Crystal & Space group & Case & Theory & Remark & Result & experiment \\
\hline
Au1 Nb2 Pt9 & No. 123 & tantalum-on-niobium substitution (TaNb), 1 in 8 & PET-MAD-S 1.6 (machine-learned potential) & - & substitutional energy -0.17 eV & - \\
Mg2Cd5HgS8 & Fmm2 & - & vdW-DF2 & - & heat of formation -0.92 eV per atom & - \\
Hf1 Ta1 V1 & No. 156 & - & DFT (PBEsol) & - & magnetization M 0.14 μB per atom & - \\
(112̄0)-oriented Al1 Cu1 W1 surface & No. 151 & 8.8 Å film & hybrid DFT (HSE06) & - & computed band gap 0.00 eV & - \\
F1 H1 Ni1 O1 & No. 160 & neutral vacant oxygen site (VO), 28-atom cell & DFT (r2SCAN) & - & mean outward relaxation of the nearest neighbours around the defect -1.118 Å; maximum change in position of a host atom 1.118 Å & - \\
InGaTe3 & Cc & (010) surface, 19.2 Å film & SCAN+rVV10 & - & computed lowest direct band-gap energy E_dir 1.164 eV & - \\
Al1 Cu6 Mg1 & No. 187 & mercury-on-aluminum substitution (HgAl), 1 in 6 & hybrid DFT (HSE06) & - & substitutional energy 0.94 eV & - \\
(100)-oriented As1 Ga1 In2 P2 surface & No. 119 & 4.1 Å film & hybrid DFT (HSE06) & - & computed lowest direct band-gap energy E_dir 1.961 eV & - \\
TiPtNiZn & I-4m2 & Ta substituting for Ti, 1 in 8 & hybrid DFT (HSE06) & - & substitutional energy 1.27 eV & - \\
Ba3 Bi2 O9 Sc1 & No. 164 & neutral vacant bismuth site (VBi), 30-atom cell, from the pure elements & DFT (r2SCAN) & - & energy of formation 8.71 eV & - \\
(110)-oriented Ag1 Au1 Sc1 Y1 surface & No. 99 & 4.9 Å film & r2SCAN+SOC & - & work function φ 3.39 eV & - \\
BaSn2Ge2 & I4/mmm & - & DFT (r2SCAN) & - & electronic density of states near the Fermi level (within about 0.4 eV) 0.354 states/eV per atom & - \\
Bi1 Ga1 Ge2 Te5 & No. 160 & neutral vacant germanium site (VGe) (site 2 of 2), 36-atom cell, from the pure elements & r2SCAN+rVV10 & doubtful & energy of formation 0.46 eV & - \\
chalcopyrite magnesium silicon phosphide & - & tungsten-on-silicon substitution (WSi), 1 in 10 & PET-MAD-S 1.6 (machine-learned potential) & - & substitutional energy 2.32 eV & - \\
S1 Se2 Sr3 & No. 164 & - & hybrid DFT (HSE06) & - & computed max. energy gap near E_F 3.137 eV; computed electronic gap between occupied and empty levels 3.137 eV & - \\
ordered Ba₀.₅Sr₀.₅O & No. 123 & - & SG4 & - & Voigt–Reuss–Hill shear modulus 44.95 GPa; Young's modulus (Voigt–Reuss–Hill average) 114.1 GPa; C11 140.1 GPa; C12 58.03 GPa; C13 48.17 GPa; C33 151.5 GPa & - \\
Mg5ZrTa3 & Imm2 & - & r2SCAN+rVV10 & doubtful: it includes the strain energy of another functional's geometry & heat of formation 0.14 eV per atom & - \\
1T-hafnium ditelluride & No. 164 & antimony-on-tellurium substitution (SbTe), 1 in 18 & rVV10 & - & substitutional energy 1.22 eV & - \\
TaW4Mo4 & I4/mmm & (100) surface, 9.5 Å film & hybrid DFT (HSE06) & doubtful: it includes the strain energy of another functional's geometry & surface energy 4.08 J/m^2 & - \\
Cl6 K2 Sb1 Tl1 & No. 146 & neutral vacant chlorine site (VCl) (site 1 of 2), 30-atom cell & DFT (r2SCAN) & - & mean outward relaxation of the nearest neighbours around the defect -0.464 Å; maximum change in position of a host atom 1.383 Å & - \\
In7As3Sb4 & C2/m & Hg substituting for In (next to 1 As and 5 Sb), 1 in 21 & DFT (PBEsol) & - & substitutional energy 0.28 eV & - \\
As4 Cd2 Ge1 & No. 62 & copper-on-cadmium substitution (CuCd), 1 in 8 & hybrid DFT (HSE06) & - & computed max. energy gap near E_F 0.469 eV; computed electronic gap between occupied and empty levels 0.000 eV & - \\
(110)-oriented Ga1 In2 Mg1 surface & No. 119 & 6.6 Å film & DFT (PBEsol) & doubtful & work function φ 4.06 eV & - \\
Ca2 O3 V1 & No. 71 & neutral vacant vanadium site (Va_V), 36-atom cell & DFT (PBEsol) & - & cell spin magnetic moment 1 μB; largest local magnetic moment (spin contribution) 2.115 μB & - \\
Cd1 S3 Se1 Zn3 & No. 8 & - & DD-RSH-CAM & - & computed max. energy gap near E_F 3.205 eV; computed electronic gap between occupied and empty levels 3.205 eV & - \\
rocksalt gallium phosphide & - & - & DFT (PBEsol) & - & mean atomic volume 16.4 Å^3/atom & GaP (F-43m): volume 20.24 Å³/atom (diffraction) \\
K2 Se4 Sr1 Th1 & No. 10 & arsenic-on-selenium substitution (AsSe) (next to 3 K, 2 Sr and 1 Th), 1 in 16 & hybrid DFT (HSE06) & doubtful & computed max. energy gap near E_F 1.134 eV & - \\
Ir4 Mg3 Zr1 & No. 123 & ruthenium-on-iridium substitution (RuIr), 1 in 16 & DFT (r2SCAN) & - & substitutional energy 1.16 eV & - \\
Cd6SSe2Te3 & C222 & neutral F interstitial, 24-atom cell, from the pure elements & hybrid DFT (HSE06) & doubtful: it includes the strain energy of another functional's geometry & energy of formation -1.59 eV & - \\
Au1 O2 Rh1 & No. 194 & - & hybrid DFT (HSE06) & - & unit-cell parameter a 3.094 Å; c-axis lattice parameter 12.14 Å; density 10.95 g/cm³; average nearest-neighbour interatomic distance 2.042 Å; shortest interatomic distance d_min 2.038 Å & - \\
(110)-oriented Fe1 N1 Zr3 surface & No. 63 & 9.3 Å film & DFT (r2SCAN) & - & electronic density of states near the Fermi level (within about 0.2 eV) 0.792 states/eV per atom & - \\
Ga1 Ir3 Y2 & No. 194 & neutral vacant iridium site (VIr), 36-atom cell & DFT (r2SCAN) & - & electronic density of states near the Fermi level (within about 0.4 eV) 0.563 states/eV per atom & - \\